First-principles data

CaGa4 [I4/mmm] by LDA (VWN) → computed bandgap energy 0.00 eV
ordered Mg0.75Zn0.25O [Pm-3m] by DFT (LDA) (remark: without LO-TO splitting) → maximum zone-center phonon frequency (no LO-TO splitting) 531 1/cm
CuCo3 [P-6m2] by PET-OMat-S (machine-learned potential) → bulk elastic modulus 172 GPa
ordered PbZr0.5Ti0.5O3 [P4mm], -1.2% biaxial strain in the (100) plane by DFT-PBEsol → energy relative to the unstrained structure 2.768 meV/atom, mean biaxial stress (tension positive) -2.828 GPa
TiNbCN [P4/mmm] by DFT-r2SCAN → volume 10.5 Å³/atom
Co2Pt3Si10 [I4/mmm] by DFT-PBEsol → volume 14.4 Å³/atom
ordered Cd0.5Zn0.5S0.5Se0.5 [Pmc21], +2.4% uniaxial strain along [010], other dimensions held by PBE0@PBE → computed lowest direct bandgap 2.638 eV; vs experiment: Cd0.5Zn0.5S0.5Se0.5 (wurtzite, P63mc): band gap 2.43 eV (film, 300 K, optical transmission)
LaAu [Cmcm], +1% biaxial strain in the (001) plane, other dimensions held by PET-OMat-S (machine-learned potential) (remark: without LO-TO splitting) → maximum zone-center phonon frequency (no LO-TO splitting) 106 1/cm
LaLuAl2O6 [R32], -2.4% biaxial strain in the (0001) plane by DFT-r2SCAN → a 5.176 Å, lattice constant c 13.02 Å, density 7.652 g/cm³, avg. NN distance r_NN 1.953 Å, shortest bond length from O to its first coordination sphere 1.859 Å, longest O bond length in the first coordination shell 1.884 Å
KYBiTaO6 [P4mm] by DFT-PBE → volume 17.4 Å³/atom
Li3AgMn2O6 [C2/m] by PBE+U → formation enthalpy -1.85 eV per atom
VSnS4, 2D form, +2% uniaxial strain in its plane, at right angles to a shortest lattice vector, other dimensions held by DFT-PBE → net magnetization 0.12 μ_B/atom
WReS2Te2 [P-6m2] by PBE+D3(BJ) → volume 19.8 Å³/atom
Fe2CoPd [P4/mmm], -2.4% biaxial strain in the (001) plane by DFT-PBE → volume 12.5 Å³/atom
ordered Sc0.5In0.5N [P3m1] by DFT-PBEsol → volume 14.8 Å³/atom
ordered ScGa0.5Al0.5O3 [Cm] by MACE-MPA-0 (machine-learned potential) → volume 11.1 Å³/atom